monoclinic Sn₂Si₃ [#8], (001) plane strained biaxially by +1% by PBEsol => volume 25.6 Å³ per atom
orthorhombic Ru₃PtPdNi [#25], (001) plane strained biaxially by -1% by CHGNet 0.3.0 (machine-learned potential) => volume 13.9 Å³ per atom
rhombohedral MgCdGe₂O₆ [#146] by PBE => volume 10.9 Å³ per atom
stannite-type Cu₂FeGeS₄, uniaxial strain ∥ [001]: +0.8% by SevenNet-0 (machine-learned potential) (remark: not the ground state) => volume 18.8 Å³ per atom [lab value: unstrained Cu2FeGeS4 (I-42m): volume 18.63 Å³/atom (diffraction)]
hexagonal LaRu₃Si₂ [#191], (0001) plane strained biaxially by -0.8% by PBEsol => volume 16.2 Å³ per atom [lab value: unstrained LaRu3Si2 (P63/m): volume 16.55 Å³/atom (diffraction)]
SiC [P-6m2] by r2SCAN => volume 9.0 Å³ per atom [lab value: SiC (R3m): volume 10.33 Å³/atom (diffraction)]
monoclinic GeO₂ [#9] by PET-MAD-S 1.6 (machine-learned potential) => volume 16.1 Å³ per atom [lab value: GeO2 (P42/mnm): volume 9.26 Å³/atom (diffraction)]
high-temperature clinoenstatite (MgSiO₃) [#15], 2.5 GPa by PET-OMat-S (machine-learned potential) => volume 10.9 Å³ per atom [lab value: MgSiO3 (Pbca) at ambient pressure: volume 10.39 Å³/atom (diffraction)]
NaAgO [P42/mmc] by SevenNet-l3i5 (machine-learned potential) => volume 15.6 Å³ per atom [lab value: NaAgO (I-4m2): volume 17.37 Å³/atom (diffraction)]
rock-salt LiCl, (110) plane strained biaxially by +1% by PET-OMAD-S (machine-learned potential) => volume 16.5 Å³ per atom [lab value: unstrained LiCl (Fm-3m): volume 17.00 Å³/atom (diffraction)]
In5As2Sb3 [R3m] by PBE => volume 33.7 Å³ per atom
monoclinic Rh₂NiCu₂Al₅ [#12], uniaxial strain ∥ [010]: -0.8% by SevenNet-0 (machine-learned potential) => volume 14.1 Å³ per atom